Computed values

Formula; Space group; Theory; Remark; Result; measured
Nb4O5; P42/nmc; r²SCAN; -; "largest local moment 0.17 μB; magnetic polarization J 0.00 T; E(lowest non-FM order) − E(FM) -13 meV per magnetic atom"; -
Co5Pt7; Cm; r²SCAN; -; "largest local moment 2.23 μB; magnetic polarization J 0.89 T; absolute DOS spin polarization at EF 42 %; E(lowest non-FM order) − E(FM) 20 meV per magnetic atom"; -
Zr2MnFe3; R-3m; r²SCAN; -; "largest local moment 2.88 μB; magnetic polarization J 0.91 T; absolute DOS spin polarization at EF 14 %; E(lowest non-FM order) − E(FM) 88 meV per magnetic atom"; -
Li5Mn6O12; P1; HSE; -; "largest local moment 3.27 μB; magnetic polarization J 0.00 T; E(lowest non-FM order) − E(FM) -50 meV per magnetic atom"; -
AgMnAs2O7; P21/c; r2SCAN+U; the magnetic order is undecided; "largest local moment 3.37 μB; magnetic polarization J 0.00 T; E(lowest non-FM order) − E(FM) 0.0 meV per magnetic atom"; -
BaFe2H6; P6/mmm; r²SCAN; the magnetic order is undecided; "largest local moment 2.25 μB; magnetic polarization J 0.00 T; absolute DOS spin polarization at EF 0.00 %; E(lowest non-FM order) − E(FM) -1 meV per magnetic atom"; -
GdMn2; R-3m; r²SCAN; the magnetic order is undecided; "largest local moment 7.54 μB; magnetic polarization J 0.93 T; absolute DOS spin polarization at EF 21 %; E(lowest non-FM order) − E(FM) -295 meV per magnetic atom"; GdMn2 (MgCu2 type, Fd-3m): saturation magnetisation 0.2 T (0 K)
CaMo2O4; I41/amd; r2SCAN+U; -; "largest local moment 1.78 μB; magnetic polarization J 0.00 T; E(lowest non-FM order) − E(FM) -81.3 meV per magnetic atom"; -
Fe2Ga; Pnma; r²SCAN; -; "largest local moment 2.66 μB; magnetic polarization J 1.56 T; absolute DOS spin polarization at EF 14 %; E(lowest non-FM order) − E(FM) 113 meV per magnetic atom"; -
Sr5Ti5O13; P4/m; r²SCAN; the magnetic order is undecided; "largest local moment 0.41 μB; magnetic polarization J 0.16 T; absolute DOS spin polarization at EF 89 %; E(lowest non-FM order) − E(FM) 2 meV per magnetic atom"; -
Cs2V5O13; I4mm; r2SCAN+U; -; "largest local moment 0.61 μB; magnetic polarization J 0.00 T; E(lowest non-FM order) − E(FM) -5 meV per magnetic atom"; -
Ba3NiO4; R-3c; HSE; the magnetic order is undecided; "largest local moment 1.49 μB; magnetic polarization J 0.00 T; E(lowest non-FM order) − E(FM) 0.0 meV per magnetic atom"; -
Gd(C6H4O3N)(SO4)·2H2O; P-1; r2SCAN+rVV10; the magnetic order is undecided; "largest local moment 6.89 μB; magnetic polarization J 0.30 T; E(lowest non-FM order) − E(FM) 0.0 meV per magnetic atom"; -
TiCrC2; R-3m; r²SCAN; the magnetic order is undecided; "largest local moment 1.77 μB; magnetic polarization J 0.55 T; absolute DOS spin polarization at EF 70 %; E(lowest non-FM order) − E(FM) 1 meV per magnetic atom"; -
Sr2LuOsO6; P21/c; HSE; -; "largest local moment 1.43 μB; magnetic polarization J 0.00 T; E(lowest non-FM order) − E(FM) -32 meV per magnetic atom"; -
BaFe2O4; Cmc21; r²SCAN; -; "largest local moment 3.48 μB; magnetic polarization J 0.00 T; E(lowest non-FM order) − E(FM) -452 meV per magnetic atom"; ordered moment 4.58 μB (for Fe)
triclinic NiV2O6; -; r2SCAN+U+rVV10; the magnetic order is undecided; "largest local moment 1.66 μB; magnetic polarization J 0.24 T; E(lowest non-FM order) − E(FM) -1 meV per magnetic atom"; -
D022 VPt3; I4/mmm; r²SCAN; -; "largest local moment 1.37 μB; magnetic polarization J 0.00 T; absolute DOS spin polarization at EF 0.00 %; E(lowest non-FM order) − E(FM) -21 meV per magnetic atom"; "saturation moment per atom 0.025 μB (4.2 K, high-field magnetization to 150 kOe); VPt3 (phase not stated): ordered moment 1 μB (for V, 1.7 K, atomically ordered)"
GaV3O8; Cm; r2SCAN+U; the magnetic order is undecided; "largest local moment 0.86 μB; magnetic polarization J 0.17 T; E(lowest non-FM order) − E(FM) 1 meV per magnetic atom"; -
InV3O8; P1; r2SCAN+U; -; "largest local moment 0.83 μB; magnetic polarization J 0.16 T"; -
Ca2RuIrO6; C2/m; r²SCAN; -; "largest local moment 1.04 μB; magnetic polarization J 0.00 T; E(lowest non-FM order) − E(FM) -25 meV per magnetic atom"; -
Ba2VO4; P21/c; r²SCAN; the magnetic order is undecided; "largest local moment 0.67 μB; magnetic polarization J 0.10 T; E(lowest non-FM order) − E(FM) 0.0 meV per magnetic atom"; -
LiNiP3O9; R3; r2SCAN+U; the magnetic order is undecided; "largest local moment 1.73 μB; magnetic polarization J 0.12 T; E(lowest non-FM order) − E(FM) 0.0 meV per magnetic atom"; -
TaFeSi2; Pbam; r²SCAN; -; "largest local moment 1.01 μB; magnetic polarization J 0.00 T; absolute DOS spin polarization at EF 0.00 %; E(lowest non-FM order) − E(FM) -5 meV per magnetic atom"; -